Calculated properties

RhH3 [R-3c] / r²SCAN / calculated direct gap Eg^dir 0.40 eV / calculated band gap with SOC 0.23 eV
Cs₃NaHf₂O₆ [Ima2, orthorhombic] / r²SCAN / shear modulus G 18 GPa / modulus of elasticity in tension 47 GPa
chalcopyrite BeCN2 [I-42d], (110) surface / r2SCAN+rVV10 / ionization potential (IP) 6.39 eV
Ho₆PoO₁₂ [R3̄, rhombohedral] / r²SCAN / formation energy per atom -3.33 eV atom⁻¹
MgZr₂H₆ [R3̄m, rhombohedral] / PBEsol / shear modulus G 61 GPa / modulus of elasticity in tension 153 GPa
CoFe₂TeSe₂ [Pmmn, orthorhombic] / r²SCAN / formation energy per atom -0.28 eV atom⁻¹
alpha-SnTe / r²SCAN / ρ 6.22 g/cc / E_compound − E_competing phases -37 meV/atom / cohesive energy (E_coh) 3.03 eV atom⁻¹; vs experimental value: SnTe (Fm-3m): density = 6.48 g/cm³, cohesive energy = 568 kJ/mol (heats of formation)
MgHg3Se4 [P-43m], (100) surface / r2SCAN+rVV10 / E_surf 0.27 J/m2
CsNbO₂F₂ [Amm2, orthorhombic] / r2SCAN, for one domain at 0 K / magnitude of the longitudinal piezoelectric coefficient d33 along c 13.2 pC/N
TiTaCS₂ [Pnma, orthorhombic] / r²SCAN / ρ 6.24 g/cc / E_compound − E_competing phases 67 meV/atom / cohesive energy (E_coh) 6.40 eV atom⁻¹ / DOS at the Fermi level 0.25 per eV per atom
zinc-blende BP [F-43m], temperature: 300, grain: 20, mass of: P, mass: 14.0 / Boltzmann equation in r2SCAN, with P's mass set to 14 / r2SCAN Boltzmann-transport lattice thermal conductivity κ_lat at 300 K, averaged over x, y and z, with the mass of one element artificially changed 509.73 W m⁻¹ K⁻¹ / largest principal value of the r2SCAN BTE lattice thermal conductivity tensor at 300 K with the mass of one element artificially altered 509.73 W m⁻¹ K⁻¹ / r2SCAN BTE phonon thermal conductivity κph in the direction of poorest heat conduction at 300 K, with one element assigned a different mass 509.73 W m⁻¹ K⁻¹ / κL,max/κL,min at 300 K (r²SCAN, BTE, mass of one element modified) 1.00 / direction-averaged κL at 300 K without isotope scattering (r2SCAN phonon BTE, modified atomic mass for one element) 745.53 W m⁻¹ K⁻¹ / mean phonon Γ/ω at 300 K (r2SCAN BTE, atomic mass of one species altered) 0.08 %
Na6Fe2ClO8F [Fm-3m] / a learned potential, Reuss's bound at 300 K, on a structure that the potential relaxed and DFT didn't / bulk modulus in the Reuss approximation at 300 K computed with a machine-learned force field 37.5 GPa
PbLuCuSe₂S [Pnma, orthorhombic] / HSE06 / calculated band gap 2.04 eV
RbCu₂TaTe₄ [Pma2, orthorhombic], temperature: 300, bands: hse06, carriers: electrons, doping: 19 / perturbation theory (r2SCAN) / ion-clamped dielectric constant passed to AMSET 5.6
LiBe₂GaO₄ [I4̄2m, tetragonal] / HSE06 / calculated direct gap Eg^dir 6.16 eV
ε-Bi2O3 [Pccn] / r2SCAN+rVV10 / compression modulus 36 GPa; vs experimental value: Bi2O3 (alpha, monoclinic, P21/c): bulk modulus = 85.4 GPa (powder, 300 K, high-pressure synchrotron XRD)